{"formula": "CuSc2N", "sg": "P4/nmm, tetragonal", "xc": "r2SCAN", "theoretical density [g/cm3]": 4.91, "E_hull (compound itself excluded from the hull) [meV atom⁻¹]": 67, "cohesive energy per atom [eV atom⁻¹]": 5.34, "DOS at EF [per eV per atom]": 0.27}
{"formula": "In2Te5(I)", "case": "(0 0 1)-oriented surface", "xc": "r2SCAN+rVV10", "surface energy σ [J/m2]": 0.16}
{"formula": "Zr4SrBa3O12", "sg": "Cmcm, orthorhombic", "xc": "HSE06", "calculated band gap including spin-orbit coupling [eV]": 4.83}
{"formula": "ZnCd2Se2S", "sg": "Cmc2_1, orthorhombic", "xc": "full matrix elements in PBEsol, on HSE06's bands", "electron mobility calculated with full electron–phonon matrix elements [cm2/V·s]": 620}
{"formula": "Cu(BF4)F", "sg": "P4/n", "xc": "r2SCAN+U+rVV10", "remark": "without LO-TO splitting", "highest optical phonon frequency at Γ [cm⁻¹]": 1080}
{"formula": "Sr2Na2K5Te3", "sg": "P-3m1, trigonal", "xc": "r2SCAN+rVV10", "cell volume per atom [Å^3/atom]": 51.1}
{"formula": "MgO2", "sg": "Pbca, orthorhombic", "xc": "r2SCAN", "bulk modulus B0 [GPa]": 141}
{"formula": "CdLi2Te2", "sg": "P3m1, trigonal", "case": "(01-12)-oriented surface", "xc": "r2SCAN+rVV10", "surface energy σ [J/m2]": 0.34}
{"formula": "ZnGaSbTe", "sg": "R3m", "xc": "r2SCAN+rVV10", "bulk modulus B0 [GPa]": 53}
{"formula": "Re4CN", "sg": "P-6m2, hexagonal", "xc": "r2SCAN", "calculated energy band gap [eV]": 0.00}
{"formula": "Ta3Y2NdO12", "sg": "C2/c, monoclinic", "xc": "r2SCAN", "ε∞": 4.29, "min. optical phonon freq. (Γ point) [cm⁻¹]": 74, "highest optical phonon frequency for q → 0 including the nonanalytic term [cm⁻¹]": 835, "lowest polar phonon frequency [cm⁻¹]": 132, "birefringence Δn at zero frequency": 1.95}
{"formula": "Ga2MgGeN4", "sg": "I-4, tetragonal", "xc": "r2SCAN", "magnetic moment [μ_B/atom]": 0.00}
{"formula": "Cd3Sb2O8", "sg": "I4_1/a, tetragonal", "case": "(1 0 0)-oriented surface", "xc": "r2SCAN", "surface energy σ [J/m2]": 1.13}
{"formula": "MgTe", "sg": "P6_3/mmc, hexagonal", "case": "temperature: 300", "xc": "Boltzmann equation in PET-MAD, on a structure that the potential relaxed and DFT didn't", "coherence (tunnelling) conductivity normalised to total κL at 300 K (BTE, MLIP force constants) [%]": 3.42, "fractional four-phonon scattering rate Γ4/Γ_tot of heat-carrying phonons at 300 K from the Boltzmann transport equation (BTE) using an ML interatomic potential [%]": 7.8, "phonon mean free path at 50% cumulative lattice thermal conductivity at 300 K (BTE, machine-learning potential) [nm]": 15.1, "κL along a at 300 K (MLIP, BTE) [W/(m·K)]": 3.07, "lattice thermal conductivity along the b axis at 300 K from the Boltzmann transport equation with a machine-learning potential [W/(m·K)]": 3.07, "lattice thermal conductivity along [001] at 300 K obtained by solving the BTE with MLIP force constants [W/(m·K)]": 4.24}
{"formula": "CaLaH5", "sg": "P4/mmm", "xc": "PBEsol", "calculated energy band gap [eV]": 0.49}
{"formula": "Sn2Bi4Pb5Te11Se2", "sg": "P-1, triclinic", "case": "temperature: 600, bands: hse06, doping: 19", "xc": "Boltzmann transport with scattering in proportion to the density of states (r2SCAN's bands fitted to HSE06's, with spin-orbit coupling)", "Seebeck coefficient at 600 K and an electron concentration of 10¹⁹ cm⁻³ (scattering rate proportional to the DOS) [uV/K]": -232, "Seebeck coefficient at 600 K and a hole concentration of 10¹⁹ cm⁻³ (scattering rate proportional to the DOS) [uV/K]": 75}
{"formula": "TiSc4O8", "sg": "Amm2, orthorhombic", "xc": "r2SCAN", "E_f [eV atom⁻¹]": -3.73}
{"formula": "B2AsP", "sg": "Pmn2_1, orthorhombic", "xc": "a model fitted to full electron-phonon transport (PBEsol, on bands fitted to HSE06's)", "maximum n-type power factor (direction-averaged, from a model fitted to full matrix elements) [μW/(cm K²)]": 170}
{"formula": "ordered MgTe0.75S0.25", "sg": "Pmm2, orthorhombic", "xc": "r2SCAN+rVV10", "bulk modulus B0 [GPa]": 43}
{"formula": "Bi2AuYCs2", "sg": "Ibam, orthorhombic", "xc": "r2SCAN", "E_f [eV atom⁻¹]": -0.61}
{"formula": "BaLi2GeSe4", "sg": "I-42m, tetragonal", "xc": "r2SCAN+rVV10", "magnetic moment [μ_B/atom]": 0.00}
{"formula": "AlSiS3", "sg": "R-3", "case": "temperature: 300", "xc": "HSE06+D3", "lattice thermal cond. κ_latt ∥ c (T = 300 K, HSE06, Boltzmann eq.) [W/(m·K)]": 4.08}
{"formula": "Mo2ZnGa7", "sg": "R-3m", "xc": "r2SCAN", "theoretical density [g/cm3]": 6.18, "E_hull (compound itself excluded from the hull) [meV atom⁻¹]": 116, "cohesive energy per atom [eV atom⁻¹]": 3.31, "DOS at EF [per eV per atom]": 0.63}
{"formula": "MgTe2", "sg": "Pnnm, orthorhombic", "measured": "MgTe2 (Pa-3): volume = 28.89 Å³/atom (diffraction)", "xc": "r2SCAN", "cell volume per atom [Å^3/atom]": 30.5}